Calculated properties

rVV10 run on ScGe2SbS5 (P3m1, #156), sheet, 2-layer stack finished: energy of cleavage = 0.50 J/m2
PBE+D3(BJ) run on ordered Mo0.25W0.75S2 (R3m, #160) finished: computed band gap E_g = 0.88 eV [observed: Mo0.25W0.75S2 (R3m): optical gap = 1.9 eV (nanostructure, 1 layer, 295 K, reflectance contrast)]